Calculated properties

Sb₃Ga₂N₅ (I4̄m2, #119)
functional: SevenNet-l3i5 (machine-learned potential)
formation enthalpy: 0.26 eV per atom

V₂Pt₂S₆TeSe (P1, #1)
functional: HSE06+D3(BJ)
remark: doubtful: it includes the strain energy of another functional's geometry
formation enthalpy: -0.73 eV per atom

Sr₂TeSe₂ (I4/mmm, #139), under an applied pressure of 3 GPa
functional: r2SCAN meta-GGA
hole effective mass mh* harmonically averaged over directions: 0.523 m₀

barium strontium calcium sulfide Ba₂SrCaS₄ (P2/m, #10)
functional: SCAN+rVV10
formation enthalpy: -2.46 eV per atom

PS₃F (Pc, #7)
functional: PBEsol+D3(BJ)
electron band mass: 1.85 m₀

SrBi2O6 (P-31m)
functional: DFT (PBEsol)
50th-percentile optical transition energy: 6.807 eV

Br (bromine) (I4/mmm, #139)
functional: rev-vdW-DF2
mean density of states in a window of roughly ±0.2 eV centred on EF: 0.451 states/eV per atom
mean magnitude of the group velocity on the Fermi surface: 12.19 10⁵ m/s
energy difference ΔE with respect to the Cmce phase: 144.0 meV per atom

LaCuNb₂O₇Br (P4/mmm, #123)
functional: DFT (PBEsol)
mean density of states in a window of roughly ±0.4 eV centred on EF: 0.189 states/eV per atom

Al7P6Sb (Cm), +0.75% uniaxial strain along [010]
functional: DSH
calculated direct band gap: 1.420 eV

Si3GeSn2 (P3m1), -1% biaxial strain in the (0001) plane
functional: mBEEF
mean density of states in a window of roughly ±0.4 eV centred on EF: 0.152 states/eV per atom

intermetallic Ta₄Ni (I4/m, #87)
functional: PET-OMat-S (machine-learned potential)
cell volume per atom: 16.9 Å³/atom

Cu2GeSe3 (Cmc21)
functional: HSE06 hybrid DFT
formation enthalpy: -0.35 eV per atom
experimental value: Cu2GeSe3 (Cc): formation enthalpy -173.9 kJ/mol, or -0.3004 eV/atom (powder, 298 K, EMF with a solid Cu+ electrolyte)

intermetallic Ca₂MgAu₂ (Immm, #71)
functional: PET-OMat-S (machine-learned potential)
cell volume per atom: 25.0 Å³/atom

Li2ScMnSe4 (P2/m)
functional: r2SCAN meta-GGA
cell volume per atom: 19.8 Å³/atom

barium gold hafnium selenide BaAu₂HfSe₄ (I222, #23), constrained to the BaAg₂HfSe₄ lattice
functional: DFT (PBEsol)
calculated direct band gap: 0.833 eV

barium strontium iron selenide Ba₃SrFe₂Se₉ (P3m1, #156)
functional: PBEsol+DMFT
remark: not the ground state
calculated E_gap: 0.00 eV

intermetallic Y₂MnZn₄Ga₃ (P4̄m2, #115)
functional: SCAN
net magnetic moment μ: 0.40 Bohr magnetons per atom

SiTe₃ (P4/mmm, #123)
functional: revTPSS
formation enthalpy: 0.24 eV per atom

Hf3ZrS2Se6 (P3m1)
functional: HSE06+D3(BJ)
remark: doubtful: it includes the strain energy of another functional's geometry
formation enthalpy: -1.61 eV per atom

Sc2MnNi2 (Immm)
functional: MACE-MPA-0 (machine-learned potential)
remark: not the ground state
cell volume per atom: 16.1 Å³/atom

magnesium tin boride MgSnB₄ (P6/mmm, #191)
functional: mBEEF
formation enthalpy: 0.25 eV per atom

C4H12Ge (Pnma), on the lattice of C4H12Si
functional: rVV10
electron band mass: 0.53 m₀

magnesium yttrium gallium oxide MgY₂GaO (P4/mmm, #123)
functional: HSE06 hybrid DFT
mean density of states in a window of roughly ±0.2 eV centred on EF: 0.518 states/eV per atom

C₆H₁₂N₂PdS₄ (P1̄, #2), -3% (100) biaxial strain, out-of-plane dimension fixed
functional: r²SCAN+rVV10
remark: doubtful
electron band mass: 5.97 m₀

intermetallic Cu₃Ag (I4/mmm, #139), constrained to the Cu₃In lattice
functional: HSE06 hybrid DFT
mean density of states in a window of roughly ±0.2 eV centred on EF: 0.272 states/eV per atom

copper silver selenide CuAgSe₃ (C2, #5)
functional: MACE-MPA-0 (machine-learned potential)
formation enthalpy: 0.00 eV per atom

YSb₂O₄Cl (P4/mmm, #123)
functional: DFT (PBEsol)
hole effective mass mh* harmonically averaged over directions: 0.732 m₀
shear modulus (VRH average): 46.43 GPa
aggregate Young's modulus Y (VRH): 118.1 GPa
C11: 194.1 GPa
C12: 106.5 GPa

intermetallic PdNi (Cmcm, #63), alternating spin-up and spin-down (001) planes
functional: r2SCAN meta-GGA
density ρ: 10.41 g cm⁻³
average nearest-neighbor distance ⟨dNN⟩: 2.496 Å

FeSi (Pm-3m), +1% biaxial strain in the (111) plane
functional: DFT (PBEsol)
E_strained − E_unstrained: 2.456 meV per atom
half-trace of the in-plane stress tensor (compression negative): 3.899 GPa

Sr₄Ca₂SnGeSe₈ (C2/m, #12), shear strain of +3.6% between the [001] and [010] directions
functional: DFT (PBEsol)
remark: doubtful
electron band mass: 0.29 m₀

barium strontium copper silicide BaSrCu₂Si₂ (P6̄m2, #187), constrained to the BaSrAu₂Si₂ lattice
functional: r2SCAN meta-GGA
mean density of states in a window of roughly ±0.4 eV centred on EF: 0.672 states/eV per atom

Ag₂Ga₂SSe₃ (P1, #1), ordering with P1 symmetry, 58% of pairs unlike
functional: DFT (PBEsol)
cell volume per atom: 23.5 Å³/atom